First-principles data

Formula  Space group  Case  Theory  Electron-phonon resistivity at 300 K [μΩ cm]  measured
SrPtAs  P-6m2  -  DFT-PBEsol  35.2  -
ScY3O  Pm-3m  -  DFT-r2SCAN  78.1  -
BaScPd2Ga2  P-3m1  on the lattice of BaYPd2Ga2  DFT-r2SCAN  56.5  -
Y2Ni2Si  Immm  on the lattice of Sc2Ni2Si  DFT-r2SCAN  23.9  -
Sr2NiAuN  P4/mmm  -  DFT-PBEsol  13.8  -
GaCu7  Fm-3m  fixed Cu7Si cell  DFT-PBEsol  3.4  -
ZnAgCu  I4mm  -  DFT-r2SCAN  4.8  -
ZnCuBa4  P4/mmm  -  DFT-r2SCAN  72.7  -
TiNiCuAl  P-6m2  -  DFT-r2SCAN  81.9  -
PtAuAgIn  P42/mmc  -  DFT-r2SCAN  9.5  -
Au2MgSc  P4/mmm  -  DFT-PBEsol  13.2  -
Ni2BaAs2  C2/m  -  DFT-PBEsol  45.0  Ni2BaAs2 (I4/mmm): resistivity 70 μΩ cm (in the basal plane, 295 K, four-probe)